According to DFT-r2SCAN, Fe3NiPd12 in P4/mmm has a computed bandgap of 0.00 eV. According to DFT-HSE06, AgGeIrO₆ in C2/c has a computed bandgap of 0.96 eV. According to DFT-r2SCAN, SrNi4As3 in P4/mmm has a computed bandgap of 0.00 eV. According to GW (G0W0@r2SCAN), Cs2ZrCl6 in Fm-3m has a computed bandgap of 6.50 eV. When Cs2ZrCl6 (Fm-3m) is measured, the optical gap is 4.77 eV (nanostructure, UV-visible absorption onset). At the DFT-HSE06 level, KMnScF6 in P-31c shows a computed bandgap of 5.71 eV. According to DFT-r2SCAN, NiCu₂Au₈ in C2/m has a computed bandgap of 0.00 eV. At the DFT-HSE06 level, AlVTe₂O₈ in P2₁/c shows a computed bandgap of 3.94 eV. As measured, it has a band gap of 2.9 eV (UV-vis diffuse reflectance). At the DFT-r2SCAN level, CaY₂Cu₂Al₇ in R-3m shows a computed bandgap of 0.00 eV.